First-principles data

CdLaAuGa [F-43m, cubic] by MS-PBEl → atomic volume 23 Å³ per atom
CoSn₂ [I4/mcm, tetragonal] by PET-OMat-S (machine-learned potential) → atomic volume 19 Å³ per atom; vs experimental value: volume 18.42 Å³/atom (diffraction)
W₂GeC [P6₃/mmc, hexagonal] by vdW-DF2 → atomic volume 15 Å³ per atom
Ga₈N₅P₃ [P3m1, trigonal] by PBEsol → ΔHf -0.3 eV per atom